Calculated properties

We ran optB88-vdW on intermetallic AuPt$_{2}$Sn (P4/mmm) and found that its DOS within ~0.2 eV of E$_{F}$ is 0.539 states/eV per atom and its ⟨v$_{F}$⟩ is 4.875 10⁵ m/s.
We ran rev-vdW-DF2 on intermetallic Pt$_{3}$Zn (P4/mmm) and found that its DOS within ~0.2 eV of E$_{F}$ is 0.967 states/eV per atom and its ⟨v$_{F}$⟩ is 4.017 10⁵ m/s.
When In$_{2}$SbAlAs$_{4}$ (R3m) is calculated with r2SCAN+D3(BJ)-ATM, the DOS within ~0.2 eV of E$_{F}$ is 0.125 states/eV per atom.
When intermetallic MgHfZrAg (P4mm) is calculated with HSE, the DOS within ~0.2 eV of E$_{F}$ is 0.252 states/eV per atom and the ⟨v$_{F}$⟩ is 6.528 10⁵ m/s.
We ran AM05 on Sn3Si6C (Imm2) (+2% biaxial strain in the (001) plane) and found that its DOS within ~0.2 eV of E$_{F}$ is 0.147 states/eV per atom.
When intermetallic Ta$_{3}$NbW$_{2}$Cu$_{2}$ (Pmm2) is calculated with HISS+SOC, the DOS within ~0.2 eV of E$_{F}$ is 0.636 states/eV per atom.
When the magnesium lead tin selenide MgPb$_{2}$Sn$_{2}$Se$_{5}$ (R3m) is calculated with r2SCAN+rVV10+SOC, the DOS within ~0.2 eV of E$_{F}$ is 0.029 states/eV per atom.
When intermetallic ScHfAl (P4/nmm) is calculated with HSE, the DOS within ~0.2 eV of E$_{F}$ is 0.678 states/eV per atom, the second-order elastic constant C$_{11}$ is 79.74 GPa, the second-order elastic constant C$_{12}$ is 91.57 GPa, the second-order elastic constant C$_{13}$ is 48.33 GPa, the second-order elastic constant C$_{33}$ is 164.0 GPa and the second-order elastic constant C$_{44}$ is 16.63 GPa.
When LaNi$_{2}$PC (Cmcm) is calculated with AM05, the DOS within ~0.2 eV of E$_{F}$ is 0.809 states/eV per atom.
When the hafnium chromium nitride Hf$_{2}$CrN (Immm) is calculated with r²SCAN (remark: doubtful: the run may have ended in a false, metastable or unconverged electronic or spin state), the DOS within ~0.2 eV of E$_{F}$ is 0.600 states/eV per atom, the ⟨v$_{F}$⟩ is 3.076 10⁵ m/s, the degree of spin polarisation around E$_{F}$ is -11.95 % and the maximum local spin moment is 1.004 Bohr magnetons.
We ran HSE12+SOC on the lanthanum yttrium germanide La$_{2}$YGe (P4/mmm) and found that its DOS within ~0.2 eV of E$_{F}$ is 0.740 states/eV per atom and its ⟨v$_{F}$⟩ is 4.526 10⁵ m/s.
When Nb3Ge (Pm-3m) is calculated with GGA-PBEsol, the DOS within ~0.2 eV of E$_{F}$ is 1.045 states/eV per atom, the ⟨v$_{F}$⟩ is 3.572 10⁵ m/s, the polarization-averaged intraband plasma energy is 5.374 eV and the ρ$_{0λ}$ averaged over transport directions is 8.422 10⁻¹⁶ Ω m². Experimentally, Nb3Ge (Pm-3n) has a plasma energy of 4 eV (by far-infrared transmission, on a film).
When the barium gallium oxide Ba$_{2}$GaO$_{4}$ (I4/mmm) is calculated with HSE, the DOS within ~0.2 eV of E$_{F}$ is 0.713 states/eV per atom.
When L12 ZrAl3 (Pm-3m) (at 3 GPa) is calculated with HISS, the DOS within ~0.2 eV of E$_{F}$ is 0.433 states/eV per atom and the ⟨v$_{F}$⟩ is 7.590 10⁵ m/s.
We ran BLYP on intermetallic Ca$_{2}$Rh$_{2}$Hg (Immm) and found that its DOS within ~0.2 eV of E$_{F}$ is 0.666 states/eV per atom.
We ran r2SCAN+SOC on TaNb$_{3}$C$_{2}$P$_{2}$ (P3m1) and found that its DOS within ~0.2 eV of E$_{F}$ is 0.321 states/eV per atom.